Calculated properties

We ran OFR2 on BaMg2S3 (P-3m1) and found that its calculated bandgap is 1.76 eV. When Cd2ZnSSe2 (P3m1) is calculated with r2SCAN+rVV10+SOC, the calculated bandgap is 0.96 eV. When Ti2RuPdGa2 (P-6m2) (at 12 GPa) is calculated with PBEsol, the calculated bandgap is 0.00 eV. When SrCaTi2N4 (P4mm) is calculated with GW (G0W0 from r2SCAN), the calculated bandgap is 1.98 eV. When Ge (R-3m) is calculated with HSE06 (remark: doubtful), the calculated bandgap is 0.00 eV. When Ti2FeH2 (I4/mmm) is calculated with OFR2, the calculated bandgap is 0.00 eV. We ran HSE06 on YRh2Sn (I4/mmm) (+4.5% shear strain between [110] and [001]) and found that its calculated bandgap is 0.00 eV. We ran HSE06 on FrBe2BO3F2 (R32) and found that its calculated bandgap is 7.31 eV. When LaSeO3H (P21/m) is calculated with HSE06, the calculated bandgap is 4.21 eV. As measured, In2S3 (beta, tetragonal, I41/amd) has a band gap of 2.0 eV (single crystal, optical absorption). When In2S3 (C2/m) is calculated with HSE06, the calculated bandgap is 1.81 eV. We ran HSE06 on Sr6SeTe3S2 (C2) (on the lattice of Ca6SeTe3S2) and found that its calculated bandgap is 1.94 eV. We ran OFR2 on Ir7Rh (Fm-3m) and found that its calculated bandgap is 0.00 eV. When Ta2CSb (P63/mmc) is calculated with PBEsol, the calculated bandgap is 0.00 eV. When Al2BP3 (Imm2) is calculated with DD-r2SCANH, the calculated bandgap is 1.65 eV. We ran PBEsol+SOC on In2NSb (R3m) and found that its calculated bandgap is 0.00 eV. When Cu2CdTiS4 (I-42m) (-1% uniaxial strain along [100]) is calculated with HSE06, the calculated bandgap is 1.75 eV. When Mg4ZnS2Se3 (Imm2) is calculated with DD-r2SCANH, the calculated bandgap is 4.51 eV. We ran HSE06+D3(BJ) on SnBr2I2 (C2/c) and found that its calculated bandgap is 3.06 eV. We ran HISS on CuBi2CrO6 (C2/m) (remark: doubtful) and found that its calculated bandgap is 1.78 eV. We ran LDA on BaZnO2 (R-3m) and found that its calculated bandgap is 2.32 eV. When Zn3CdIn2P2N8 (P1) is calculated with HISS, the calculated bandgap is 3.16 eV. When ZnBiI (Cmcm) (on the lattice of ZnSbI) is calculated with rVV10, the calculated bandgap is 0.00 eV. When V5Mo (Cmmm) is calculated with LDA (VWN), the calculated bandgap is 0.00 eV. When LiMgBi (F-43m) is measured, the band gap is 0.4 eV (antifluorite type). We ran PBE0@PBE on half-Heusler LiMgBi (F-43m) and found that its calculated bandgap is 1.76 eV. When KNa3Se2 (P-4m2) is calculated with HSE06, the calculated bandgap is 2.95 eV. When Cu3PSe4 (Pmn21) is measured, the optical gap is 1.4 eV (at room temperature, by diffuse reflectance, on a powder). When Cu3PSe4 (P-43m) (+1% biaxial strain in the (001) plane) is calculated with LDA, the calculated bandgap is 0.00 eV. We ran HSE06 on HfTiAu2 (P4mm) (-2.25% biaxial strain in the (001) plane) and found that its calculated bandgap is 0.00 eV. When Mg0.5Zn0.5O (alloy) is measured, the band gap is 4.5 eV (film). We ran evGW@r2SCAN on MgZnO2 (I41/amd) (-2.25% biaxial strain in the (001) plane) and found that its calculated bandgap is 4.98 eV. When Al2C (P-3m1) is calculated with HSE06+D3(BJ), the calculated bandgap is 0.00 eV. We ran HSE06 on Hg4SSe2Te (P4/mmm) and found that its calculated bandgap is 0.00 eV. When unstrained ZnS (4H, P63mc) is measured, the band gap is 3.85 eV. We ran PBEsol on 4H-ZnS (P6_3mc) (+1% uniaxial strain along [0001]) and found that its calculated bandgap is 2.07 eV. When LiCuGa2Se2S2 (C2) is calculated with LDA, the calculated bandgap is 1.21 eV.